DFT results

AlB3N2As2 (Pmm2, #25), pressure: 6 GPa by rev-vdW-DF2 -> cell parameter a 3.160 Å, b lattice parameter 5.712 Å, c lattice constant 5.455 Å, crystallographic density D_x 4.001 g/cm3, mean nearest-neighbour (NN) spacing 1.621 Å, min. B–1NN distance 1.368 Å
NbWAl6 (P4/mmm, #123), pressure: 12 GPa by WC -> DOS near E_F (about ±0.2 eV) 0.421 states/eV per atom
Sr2RhO4 (I4/mmm, #139) by PBE -> DOS near E_F (about ±0.2 eV) 0.500 states/eV per atom, spin polarization around the Fermi energy -24.99 %, highest spin moment of any atom 0.475 μB
shandite-type Co3Sn2S2, ε_biax = +4.5% in the (10-10) plane, all other strains zero by PBE -> highest spin moment of any atom 0.434 μB, E_strain 38.60 meV per atom, mean biaxial stress (tension positive) 7.816 GPa; vs observed: unstrained Co3Sn2S2 (rhombohedral shandite-type kagome, R-3m): ordered moment 0.269 μB (for Co, 2 K, neutron powder diffraction)
HfB2 (P6/mmm, #191), at the lattice parameters of NbB2 by PET-OMat-S (machine-learned potential) (remark: without LO-TO splitting) -> maximum zone-center phonon frequency (no LO-TO splitting) 818 1/cm
monoclinic KCrF3 by PBE -> mean atomic volume 15.2 Å^3/atom; vs observed: volume 14.55 Å³/atom (diffraction)
GaB3P4 (P-43m, #215) by rSCAN -> harmonic average of the effective mass of holes over crystal directions 0.241 m0
Si7Ge4Sn3 (Cm, #8), under biaxial strain of +2.4% in the (010) plane by GFN1-xTB (tight binding) -> mean atomic volume 25.2 Å^3/atom
Ba2YCu3O8 (P4/mmm), -3% biaxial strain in the (001) plane by r2SCAN (remark: doubtful) -> DOS near E_F (about ±0.4 eV) 0.398 states/eV per atom
VFe2Sn (Fm-3m) by revPBE (remark: not the ground state) -> DOS near E_F (about ±0.2 eV) 1.061 states/eV per atom, mean carrier speed at the Fermi energy 1.502 10⁵ m/s, spin polarization around the Fermi energy 58.26 %, highest spin moment of any atom 0.785 μB
WC (P63mc, #186) by RPBE -> DOS near E_F (about ±0.2 eV) 0.256 states/eV per atom, mean carrier speed at the Fermi energy 3.324 10⁵ m/s
CaF2-type NiSi2, pressure: 6 GPa by r2SCAN -> DOS near E_F (about ±0.2 eV) 0.266 states/eV per atom, mean carrier speed at the Fermi energy 7.014 10⁵ m/s
InGa4P5 (I-4) by MACE-MPA-0 (machine-learned potential) -> lowest q = 0 optical phonon frequency ν_opt (minus sign if imaginary) 90.78 1/cm
Sn2Ge5Si (P3m1, #156), shear strain of +2.25% between the [11-20] and [1-100] directions by PBEsol -> E_strain 1.387 meV per atom, shear component of the stress tensor 0.847 GPa
simple cubic Bi (Pm-3m, #221) by r²SCAN+D3(BJ) -> mean atomic volume 33.9 Å^3/atom; vs observed: Bi (R-3m): volume 35.38 Å³/atom (diffraction)
Ta2Nb2CN3 (P3m1, #156), under biaxial strain of +1.5% in the (0001) plane by PET-OMat-S (machine-learned potential) -> E_strain 9.251 meV per atom, mean biaxial stress (tension positive) 8.876 GPa
GeSc2Se2Te2 (Imm2), -3% uniaxial strain along [001] by PBE -> cell parameter a 5.680 Å, b lattice parameter 5.830 Å, c lattice constant 11.04 Å, crystallographic density D_x 5.229 g/cm3, mean nearest-neighbour (NN) spacing 2.690 Å, min. Te–1NN distance 2.805 Å
matlockite-type SrFBr, shear strain of +3.6% between the [001] and [110] directions by HSE06@PBE -> theoretical band gap 6.37 eV
MgZnSe2 (Cm), +1.6% biaxial strain in the (100) plane by HSE06@PBE -> theoretical band gap 2.78 eV
Pb4S3Te (Cm, #8), P1 ordering, 46% unlike pairs by PBE -> relative energy vs. C2/m ordering 10.58 meV per atom
diamond-cubic Ge (Fd-3m) by r²SCAN+rVV10 -> mean atomic volume 22.8 Å^3/atom; vs observed: volume 22.63 Å³/atom (diffraction)
HfPtS2Se2 (P2/m, #10) by MACE-MPA-0+D3(BJ) (machine-learned potential) (remark: without LO-TO splitting) -> maximum zone-center phonon frequency (no LO-TO splitting) 300 1/cm
VCr2O6 (P-421m, #113) by PBEsol -> DOS near E_F (about ±0.4 eV) 0.390 states/eV per atom, spin polarization around the Fermi energy 75.90 %, highest spin moment of any atom 2.255 μB, relative energy vs. P42/mnm ordering -0.008 meV per atom
alpha-quartz SiO2 (P3221), -2.4% biaxial strain in the (0001) plane by r2SCAN -> E_strain 5.343 meV per atom, mean biaxial stress (tension positive) -2.469 GPa